Calculated properties

crystal & symmetry & system & method & remark & result & experiment \\
\hline
Ti2V2Ir & I4/mmm & - & GGA-PBEsol & without LO-TO splitting & highest-frequency Γ mode without LO–TO splitting 332 cm^-1 & - \\
Ba2TiO4 (barium orthotitanate) & P2_1/c & point defect Cs(Ba) (6-fold site), 1/8 substitution & PBEsol+SOC & - & net spin magnetisation per cell 1 Bohr magnetons; highest spin moment of any atom 0.377 Bohr magnetons; highest atom-resolved orbital moment mL in absolute value 0.001 Bohr magnetons & - \\
SrBi2O6 & P-31m & point defect Au(Bi), 1/6 substitution & DD-r2SCANH & - & calculated widest DOS gap near the Fermi level EF 4.024 eV; calculated HOMO-LUMO energy gap ΔEHL 4.024 eV & undoped SrBi2O6 (P-31m): optical gap 2.0 eV (diffuse reflectance) \\
Li2SiO3 & Cmc21 & (110) surface, 4.7 Å film & GGA-PBEsol & - & calculated minimum direct band gap 3.925 eV & - \\
GdLuNi4Al10 & C2/m & - & GGA-PBEsol & - & average distance from Lu to its 20 nearest neighbors 3.348 Å; average distance from Gd to its 20 nearest neighbors 3.353 Å & - \\
MoRh2Ni & Amm2 & - & HSE & - & density of states within about 0.4 eV of the Fermi energy 0.541 states/eV per atom & - \\
CoPtNi6 & P-6m2 & point defect Co(Ni)^{0} (site 1 of 2), 24 atoms per supercell & PBEsol+DMFT & - & maximum long-time d-shell magnetic moment in the paramagnetic phase 1.537 Bohr magnetons; maximum instantaneous local moment of a d shell 1.858 Bohr magnetons & - \\
Pt3Ni2CuAl9 & P3m1 & point defect Au(Pt) (site 1 of 3), 1/9 substitution & GGA-PBEsol & - & density of states within about 0.4 eV of the Fermi energy 0.202 states/eV per atom & - \\
CaCuO2 & P4/mmm & P substituting for O, 1 in 16 & BEEF-vdW & doubtful: it includes the strain energy of another functional's geometry & substitution energy E_sub 5.21 eV & - \\
Mg2Zn6S7Se & P3m1 & point defect Au(Zn) (site 3 of 6), 1/18 substitution & optPBE-vdW & - & calculated widest DOS gap near the Fermi level EF 1.135 eV; calculated HOMO-LUMO energy gap ΔEHL 0.000 eV & - \\
La3ZnIn2 & P-3m1 & (10-10)-oriented surface, 14.1 Å thin film & HSE & doubtful: it includes the strain energy of another functional's geometry & E_surf 0.91 J/m^2 & - \\
Y3Pd & Pnma & (100)-oriented surface, 3.5 Å thin film & LDA & doubtful: it includes the strain energy of another functional's geometry & E_surf 1.56 J/m^2 & - \\
RbAuCl4 (rubidium tetrachloroaurate) & C2/c & point defect Se(Cl) (4-fold site), 1/24 substitution & r²SCAN & - & calculated widest DOS gap near the Fermi level EF 0.910 eV; calculated HOMO-LUMO energy gap ΔEHL 0.910 eV & undoped RbAuCl4 (layered ABX4 type, monoclinic, C2/c): optical gap 2.37 eV (powder absorption spectroscopy) \\
Mg2ZrTi & - & (110) film, roughly 8 Å in thickness, outermost Mg sites occupied by Zn & HSE & - & calculated VBM–CBM gap 0.00 eV & - \\
LaY5Al4 & P4/mmm & (110)-oriented surface, 7.5 Å thin film & r²SCAN & doubtful: the cell's symmetry or starting geometry may have kept it from a lower structure & electron work function 3.38 eV & - \\
Sc3CoAl3Sn2 & P31m & point defect In(Al), 1/9 substitution & r²SCAN & - & substitution energy E_sub 0.56 eV & - \\
Ag2AlBO4 & I-4 & - & LDA & - & CBM effective mass 0.39 m₀ & - \\
TaNbW2 & P4/mmm & (110) surface, 6.8 Å film & HSEsol+SOC & - & density of states within about 0.2 eV of the Fermi energy 0.713 states/eV per atom & - \\
Pt3Sb2 & Ibam & (110)-oriented surface, 22.3 Å thin film & LDA & doubtful: it includes the strain energy of another functional's geometry & E_surf 1.77 J/m^2 & - \\
BaAuSn & P6_3/mmc & (11-20)-oriented surface, 7.0 Å thin film & r²SCAN & - & E_surf 0.70 J/m^2 & - \\
Ta2CoAl3 & R-3m & point defect W(Ta), 1/8 substitution & r²SCAN & - & unit-cell parameter a 5.053 Å; unit-cell parameter c 11.72 Å; mean dopant–neighbour distance over the 16 closest atoms 2.929 Å; relative change in volume per atom -0.909 % & - \\
Rb2NaRhF6 & Fm-3m & - & PET-MAD-S 1.6+D3(BJ) (machine-learned potential) & - & cell volume per atom 14.9 Å3/atom & volume 15.31 Å³/atom (diffraction) \\
HfRh3B & Pm-3m & point defect V(B)^{0}, 35-atom supercell, elemental reference states & r2SCAN+rVV10 & - & formation energy E_f -0.10 eV & - \\
Mg4Bi3 & I-43d & - & BLYP & - & density of states within about 0.4 eV of the Fermi energy 0.514 states/eV per atom & - \\